Calculated properties

* CoNiSi2 [Pmc21, #26], (110) surface plane, 8.2 Å thick film: DFT-r2SCAN theoretical band gap Eg 0.0 eV
* WMoO6 [Amm2], sheet, 3 layers: r2SCAN+rVV10 theoretical band gap Eg 0.0 eV
* CdZnSe2 [P3m1, #156], (11-20) surface plane, 4.2 Å thick film: PBE0@PBE theoretical band gap Eg 4.0 eV [expt.: bulk CdZnSe2 (alloy, F-43m): band gap 2.1 eV (experimental value quoted from Adachi's 2009 compilation)]
* chalcopyrite silver gallium selenide, (110) surface plane, 8.4 Å thick film: PBE0@PBE theoretical band gap Eg 3.1 eV [expt.: bulk AgGaSe2 (chalcopyrite, I-42d): band gap 1.8 eV (298 K, direct)]
* C54 titanium digermanide, (100) surface plane, 5.0 Å thick film: MS2 theoretical band gap Eg 0.0 eV [expt.: bulk TiGe2 (Fddd): band gap 0 eV (metallic, no gap)]
* GeSiC2 [I-42d, #122], (110) surface plane, 11.1-Å-thick slab passivated with hydrogen: HSE06@PBE theoretical band gap Eg 2.9 eV
* SiCO4 [C2221], (110) surface, 4.4 Å film: PBE0@PBE theoretical band gap Eg 9.1 eV
* cubic strontium fluoride, (111) surface plane, 13.3 Å thick film: HSEsol theoretical band gap Eg 8.3 eV
* RuRh [R-3m]: revPBE theoretical band gap Eg 0.0 eV
* orthorhombic germanium monosulfide [Pnma, #62], freestanding sheet, layer count 1: PBE0@PBE theoretical band gap Eg 2.9 eV [expt.: GeS (Pnma): band gap 1.6 eV (nanostructure, 60 layers, absorption edge)]
* R8 Si [R-3], (11-20) surface, 7.0 Å film, hydrogen-capped: DFT-HSE06 theoretical band gap Eg 1.9 eV [expt.: bulk Si (Fd-3m): band gap 1.11 eV (300 K)]
* LiAg [P63/mmc]: revPBE theoretical band gap Eg 0.0 eV
* titanium dioxide(B): DFT-PBE theoretical band gap Eg 2.8 eV [expt.: band gap 3.0 eV (TiO2 (B), n-type)]
* W2TeMoO12 [Pmmm, #47]: DFT-PBE theoretical band gap Eg 0.3 eV
* WTaO4 [P-421m, #113], (100) surface plane, 9.9 Å thick film: DFT-PBE theoretical band gap Eg 0.0 eV
* potassium trisulfide [Cmc21, #36]: DFT-PBEsol theoretical band gap Eg 1.3 eV
* ZnCdIn2Al2O8 [Imm2]: mBJ theoretical band gap Eg 3.6 eV
* Ga2TeSe [R3m, #160], freestanding sheet, 3 monolayers: DFT (LDA) theoretical band gap Eg 0.6 eV [expt.: GaTe0.5Se0.5 (alloy, monoclinic, C2/m): band gap 1.8 eV (nanostructure, photoluminescence)]
* cubic cadmium fluoride, (110) surface plane, 9.4 Å thick film: HSE06@PBE theoretical band gap Eg 5.1 eV [expt.: bulk CdF2 (Fm-3m): band gap 8.0 eV (approximate)]
* Ru2Pt2NiAl5 [P4mm]: DFT-PBE theoretical band gap Eg 0.0 eV
* Ti2Sn2S7Se [Cm, #8], freestanding sheet, layer count 1: PBE+D3(BJ) theoretical band gap Eg 0.0 eV
* TaNbO5 [Cm]: PBE0@PBE theoretical band gap Eg 5.4 eV
* K4Pb2P2BrCl [Immm, #71]: DFT-HSE06 (remark: doubtful: the step to a band edge, which was taken from another method's bands, may not hold here) theoretical band gap Eg 0.0 eV
* Hf3O8 [Cmmm], (010) surface, 16.8 Å film: DFT-PBE theoretical band gap Eg 0.0 eV